ZrRuSi (P-62m), +3.6% shear strain between [1-100] and [0001] / SCAN / reflectance at 589 nm: 53.35 % / 589 nm refractive index: 4.350 / extinction coefficient κ (λ = 589 nm): 2.946 / 193 nm refractive index: 1.770 / extinction coefficient κ (λ = 193 nm): 1.861
Rh3Ir5 (I-4m2) / GGA-PBEsol / cell parameter a: 3.812 angstrom / c-axis lattice parameter: 15.25 angstrom / theoretical density: 19.03 g/cm^3 / average nearest-neighbor distance ⟨dNN⟩: 2.681 angstrom
C₂H₁₂B₂N₂ (P2₁/c, no. 14), at 4 GPa / HSE06+D3 / maximum distance from H to its first-shell neighbors: 1.219 angstrom / volume change: -15.03 %
Ca3STe2 (P-3m1) / GGA-PBEsol / calculated energy gap: 1.21 eV
1T-hafnium(IV) selenide (P3̄m1, no. 164) / r2SCAN+D3(BJ) / calculated energy gap: 0.82 eV; vs observed: band gap 1.13 eV (1T octahedral layered)
Ag₂SnSiTe₄ (P1, no. 1), +4.5% uniaxial strain along [010] / TASK / calculated direct gap Eg,dir: 0.681 eV
vacancy-ordered double perovskite potassium chlorostannate (Fm3̄m, no. 225), -0.75% uniaxial strain along [110] / GGA-PBEsol / average volume per atom: 27.0 Å³ per atom; vs observed: unstrained K2SnCl6 (Fm-3m): volume 27.64 Å³/atom (diffraction)
WMoS₄ (Amm2, no. 38) / TM / calculated direct gap Eg,dir: 1.649 eV; vs observed: Mo0.5W0.5S2 (alloy, P63/mmc): smallest direct gap 1.86 eV (300 K, A exciton transition energy, exciton binding not added)
ErFeC₂ (Amm2, no. 38) / LDA+U / N(E) within ~0.2 eV of EF: 0.710 states/eV per atom / avg. Fermi velocity vF: 2.244 10⁵ m/s / spin polarization around the Fermi energy: -7.75 % / maximum site-projected spin moment: 2.957 μB
Ir₂Si (I4/mmm, no. 139), on the lattice of Pt2Si / GGA-PBEsol / N(E) within ~0.2 eV of EF: 0.836 states/eV per atom / avg. Fermi velocity vF: 6.419 10⁵ m/s / shear modulus (VRH average): 57.15 GPa / isotropic Young's modulus in the Voigt–Reuss–Hill (VRH) scheme: 158.0 GPa / C11: 312.3 GPa / C12: 279.4 GPa
Fe₄CoAl₅ (P4/mmm, no. 123) / r²SCAN (remark: doubtful: it includes the strain energy of another functional's geometry) / formation energy from the elements: -0.23 eV atom⁻¹
In₄NPAs₂ (P3m1, no. 156), at 2 GPa / PET-OMat-S (machine-learned potential) / average volume per atom: 24.4 Å³ per atom